When GdAg2 in I4/mmm is calculated with BLYP, the mean atomic volume is 23.9 Å³ per atom. Experiment gives GdAg2 (I4/mmm) a volume of 21.84 Å³/atom (diffraction).

When eitelite Na2Mg(CO3)2 is calculated with BLYP, Reuss's bound, as under hydrostatic pressure, the B0 is 55 GPa. Experiment gives it a bulk modulus of 71.1 GPa (single crystal, synchrotron single-crystal XRD in a diamond-anvil cell to 13.7 GPa).

When half-Heusler ZrCoSb is calculated with rVV10, the a-axis length is 6.147 Å. In the lab, it shows a = 6.068 Å (half-Heusler).

When alpha-GeS (structure relaxed with r2SCAN+rVV10) is calculated with PBE0, the theoretical smallest direct gap is 2.36 eV. Experiment gives GeS (Pnma) a smallest direct gap of 1.7 eV (single crystal, 20 K, photoreflectance).

We ran rVV10 on full-Heusler Ni2HfSn and found that its formation energy is -0.44 eV per atom.

When K2Mg(CO3)2 in R-3m, #166 is calculated with r2SCAN meta-GGA, the isotropic shear modulus is 27.8 GPa, the tensile modulus (isotropic) is 73.0 GPa, the polycrystalline Poisson's ratio ν is 0.313, the elastic stiffness coefficient c11 is 182 GPa, the elastic stiffness coefficient c12 is 56.2 GPa and the elastic stiffness coefficient c13 is 31.9 GPa.

We ran OFR2 on half-Heusler TiCoSb in F-43m, #216 and found that its spin contribution to the Ti magnetic moment is 0.00 Bohr magnetons and its spin contribution to the Co magnetic moment is 0.00 Bohr magnetons.

When sylvanite (AgAuTe4) is calculated with SCAN, the B0 is 30 GPa. Experiment gives it a bulk modulus of 41.1 GPa (low-pressure monoclinic P2/c, single crystal, 300 K, high-pressure XRD).

When LiSrBO3 in P21/c, #14 (at the r2SCAN geometry) is calculated with evGW0, the theoretical band gap Eg is 7.87 eV. When LiSrBO3 (P21/c) is measured, the optical gap is 5.81 eV (powder, sol-gel phosphor host, Gd-doped samples studied, diffuse reflectance).

When SmAlO3 perovskite is calculated with vdW-DF-cx, the elastic stiffness coefficient c33 is 386 GPa, the elastic stiffness coefficient c44 is 142 GPa and the elastic stiffness coefficient c66 is 143 GPa.

We ran r2SCAN+D3 on YLF (LiYF4) and found that its isotropic shear modulus is 33.4 GPa, its tensile modulus (isotropic) is 89.3 GPa, its polycrystalline Poisson's ratio ν is 0.334, its elastic stiffness coefficient c11 is 129 GPa, its elastic stiffness coefficient c12 is 59.5 GPa and its elastic stiffness coefficient c13 is 67.0 GPa. Experimentally, LiYF4 (I41/a) has a shear modulus of 35 GPa (Voigt average of ultrasonic elastic constants), a Young's modulus of 76 GPa (laser rod material), a Poisson's ratio of 0.31 (Voigt average of ultrasonic elastic constants), a C11 of 121 GPa (single crystal), a C12 of 60.9 GPa (single crystal) and a C13 of 52.6 GPa (ultrasonic).

We ran DFT (PBE) on rocksalt SnTe and found that its mean atomic volume is 32.9 Å³ per atom. Experiment gives it a volume of 31.11 Å³/atom (diffraction).

When mullite-type BiMn2O5 is calculated with PBE+U, the formation energy is -1.78 eV per atom.

We ran r2SCAN with independent particles and G0W0's gap, where absorption reaches 1 per μm on AlAs (at the r2SCAN geometry) (remark: by direct transitions alone, 0.78 eV above the indirect gap) and found that its theoretical optical bandgap is 3.23 eV. Experimentally, it has a band gap of 2.16 eV (298 K).

When BiSbTeSe2 in R3m, #160 (structure relaxed with r2SCAN+rVV10) is calculated with DFT (PBEsol) (remark: on the structure from r²SCAN+rVV10), the high-frequency relative permittivity is 25.6. In the lab, BiSbTeSe2 (alloy, R-3m) shows an electronic permittivity of 35 (in the basal plane, infrared reflectance and interference fringes).

We ran RPBE on L12 FePt3 and found that its a-axis length is 3.931 Å. In the lab, it shows a = 3.87 Å.

We ran r2SCANh on Ca3Ga3TaSi2O14 in P321 and found that its formation energy is -2.93 eV per atom.

When CdSb in Pbca, #61 is calculated with BLYP, the B0 is 28 GPa.

When IrSi3 in P63mc, #186 is calculated with r2SCAN+D3, the formation energy is 0.07 eV per atom.

When K2NiF4-type Sr2RuO4 is calculated with MS2, the a-axis length is 3.891 Å and the unit-cell parameter c is 12.663 Å. In the lab, Sr2RuO4 (I4/mmm) shows a = 3.872, c = 12.735 Å (300 K, neutron powder diffraction).

We ran AM05 on α-GdC2 (remark: in its own antiferromagnetic order) and found that its net magnetization is 0.00 μB per atom.

We ran PBE0 on Co3S4 in Fd-3m and found that its a-axis length is 9.553 Å. As measured, Co3S4 (Fd-3m) has a = 9.42 Å (H1_1 (spinel type), diffraction).

When CrP4 in C2/c, #15 is calculated with r2SCANh, the TD is 637 K.

We ran r2SCAN+D4 on Ba2SmInSe5 in Cmc21, #36 (remark: 4f levels left out) and found that its theoretical band gap Eg is 1.56 eV.

We ran r2SCAN+rVV10 on Y5Sn3 in P63/mcm, #193 and found that its net magnetization is 0.03 μB per atom.

We ran HSE06+D3 on MgTe2O5 in Pbcn, #60 (remark: of the electrons alone, at long wavelengths) and found that its refractive index is 2.01 and its double refraction is 0.131.

We ran HSE06, corrected for spin-orbit coupling on alpha-Na3SbS4 and found that its formation energy is -0.86 eV per atom.

When RbOs2O6 beta-pyrochlore is calculated with vdW-DF3-opt2, the a-axis length is 10.145 Å. As measured, it has a = 10.12 Å (beta-pyrochlore).

When PdCrO2 delafossite is calculated with MS2, the a-axis length is 2.912 Å and the unit-cell parameter c is 18.139 Å. Experimentally, it has a = 2.923, c = 18.093 Å (delafossite, 300 K, hexagonal setting, synchrotron X-ray powder diffraction).

We ran BLYP on CuB2O4 in I-42d and found that its a-axis length is 11.679 Å and its unit-cell parameter c is 5.745 Å. As measured, it has a = 11.497, c = 5.629 Å (single crystal, 298 K, single-crystal X-ray diffraction).

When Tl3CuNb2Se12 in P21/c, #14 (structure relaxed with r2SCAN+rVV10) is calculated with PBE0, the theoretical smallest direct gap is 2.34 eV.

When EuOs4Sb12 in Im-3, #204 is calculated with BLYP, the mean atomic volume is 26.3 Å³ per atom.